crystal; space group; functional; remark; ω_max(Γ) [cm-1]; lab value
rhombohedral Hf4TiC5; R-3m; PET-OMat-S (machine-learned potential); without LO-TO splitting; 686; -
orthorhombic TiV5; Cmmm; MACE-MPA-0 (machine-learned potential); without LO-TO splitting; 243; -
Sc2PtPdGa2; P-6m2; PBEsol; without LO-TO splitting; 280; -
Ba4Pd; Pm-3m; HSE06; without LO-TO splitting; 86; -
trigonal Sr2CdZnO2Se2; P3m1; MACE-MPA-0 (machine-learned potential); without LO-TO splitting; 546; -
MgTaAg6; P4/mmm; SevenNet-0 (machine-learned potential); without LO-TO splitting; 210; -
Au4Zn4Ge; I4/mmm; PBEsol; without LO-TO splitting; 152; -
rhombohedral Zn2GaBiO6; R3; MACE-MPA-0 (machine-learned potential); without LO-TO splitting; 575; -
tetragonal Ta8Pt; I4/mmm; PET-MAD-S 1.6 (machine-learned potential); without LO-TO splitting; 163; -
tetragonal Sr4Cd5La; P4/mmm; PBEsol; without LO-TO splitting; 112; -
tetragonal Ti4P5; I4/m; PET-OMAD-S (machine-learned potential); without LO-TO splitting; 386; -
MnFeHfGe2; I-4m2; LDA; without LO-TO splitting; 324; -
orthorhombic Al3N2P; Cmc21; PBEsol; without LO-TO splitting; 675; -
rhombohedral CdB2GeO6; R-3; MACE-MPA-0 (machine-learned potential); without LO-TO splitting; 1174; -
tetragonal RhCo4Ga5; P4/mmm; r2SCAN; "doubtful; without LO-TO splitting"; 260; -
NaAgC2; P42/mmc; PET-OMAD-S (machine-learned potential); without LO-TO splitting; 2005; NaAgC2 (P4/mmm): highest zone-centre phonon 1965 cm⁻¹ (powder, Raman)